At the r²SCAN level, TiCr$_{5}$ (C2/m) (-0.8% biaxial strain in the (010) plane) (remark: without LO-TO splitting) shows an ω$_{max}$(Γ) of 370 cm^-1.
According to SevenNet-l3i5 (machine-learned potential), Li$_{6}$PO$_{5}$I (F-43m) (remark: without LO-TO splitting) has an ω$_{max}$(Γ) of 946 cm^-1.
At the PET-OMAD-S (machine-learned potential) level, Si$_{2}$CGe (R3m) (remark: without LO-TO splitting) shows an ω$_{max}$(Γ) of 755 cm^-1.
According to PET-MAD-S 1.6 (machine-learned potential), YTlSTe (R3m) (remark: without LO-TO splitting) has an ω$_{max}$(Γ) of 216 cm^-1.
According to r²SCAN, Zn$_{2}$GaPN$_{4}$ (I-4) (+1% biaxial strain in the (001) plane) (remark: without LO-TO splitting) has an ω$_{max}$(Γ) of 877 cm^-1.
At the r²SCAN level, Cs$_{2}$CaI$_{3}$Cl (Immm) (remark: without LO-TO splitting) shows an ω$_{max}$(Γ) of 258 cm^-1.
At the r²SCAN level, Ag$_{5}$Pb (R32) (remark: without LO-TO splitting) shows an ω$_{max}$(Γ) of 142 cm^-1.
According to r²SCAN, Cs$_{2}$Rb$_{2}$NaAg$_{3}$S$_{4}$ (Fmm2) (remark: without LO-TO splitting) has an ω$_{max}$(Γ) of 232 cm^-1.
According to PET-MAD-S 1.6 (machine-learned potential), Ra$_{2}$LuBiO$_{6}$ (Fm-3m) (remark: without LO-TO splitting) has an ω$_{max}$(Γ) of 656 cm^-1.
According to GGA-PBEsol, strontium chloride (P4$_{2}$/mnm) (remark: without LO-TO splitting) has an ω$_{max}$(Γ) of 231 cm^-1.
According to r²SCAN, Rb3CdH5 (I4/mcm) (on the lattice of Cs3CdH5) (remark: without LO-TO splitting) has an ω$_{max}$(Γ) of 1351 cm^-1.
According to HSE, Mg7ZnSi4 (P-43m) (remark: without LO-TO splitting) has an ω$_{max}$(Γ) of 338 cm^-1.
At the MACE-MPA-0 (machine-learned potential) level, ordered Mg$_{0.25}$Cd$_{0.25}$Zn$_{0.5}$S (Amm2) (remark: without LO-TO splitting) shows an ω$_{max}$(Γ) of 315 cm^-1.
According to GGA-PBEsol, RbAgPbF$_{6}$ (P312) (on the lattice of CsAgPbF6) (remark: without LO-TO splitting) has an ω$_{max}$(Γ) of 455 cm^-1.
According to PET-MAD-S 1.6 (machine-learned potential), SrMgZn2Ge2 (P-3m1) (-1.6% biaxial strain in the (0001) plane) (remark: without LO-TO splitting) has an ω$_{max}$(Γ) of 238 cm^-1.
According to GGA-PBEsol, LiYOS (P4/nmm) (remark: without LO-TO splitting) has an ω$_{max}$(Γ) of 549 cm^-1.
At the r²SCAN level, Cd2SnS2Se (P3m1) (on the lattice of Pb2SnS2Se) (remark: doubtful: a control may not isolate what it is meant to, or may not be quite as described; without LO-TO splitting) shows an ω$_{max}$(Γ) of 234 cm^-1.
At the HSE level, BaAuCu (P-6m2) (remark: without LO-TO splitting) shows an ω$_{max}$(Γ) of 133 cm^-1.
At the GGA-PBEsol level, MgHgZn2S4 (R3m) (+2.4% biaxial strain in the (0001) plane) (remark: without LO-TO splitting) shows an ω$_{max}$(Γ) of 364 cm^-1.
At the LDA level, tetradymite (Bi$_{2}$Te$_{2}$S) (R-3m) (-2% uniaxial strain along [11-20]) (remark: without LO-TO splitting) shows an ω$_{max}$(Γ) of 200 cm^-1.
According to GGA-PBEsol, Ga$_{4}$PNSb$_{2}$ (Amm2) (remark: without LO-TO splitting) has an ω$_{max}$(Γ) of 466 cm^-1.
According to PET-OMat-S (machine-learned potential), ordered Si$_{0.5}$Ge$_{0.5}$ (R-3m) (remark: without LO-TO splitting) has an ω$_{max}$(Γ) of 473 cm^-1. In experiments on Si0.5Ge0.5 (diamond-type random alloy, Fd-3m), the highest zone-centre phonon is 490 cm⁻¹ (film, 300 K, Raman scattering).
At the r²SCAN level, RbAgSiF$_{6}$ (P312) (remark: without LO-TO splitting) shows an ω$_{max}$(Γ) of 705 cm^-1.
According to PET-OMat-S (machine-learned potential), ordered Sc$_{2}$Hf$_{0.5}$Ti$_{0.5}$Ir$_{3}$ (C2/m) (-1% biaxial strain in the (100) plane) (remark: without LO-TO splitting) has an ω$_{max}$(Γ) of 287 cm^-1.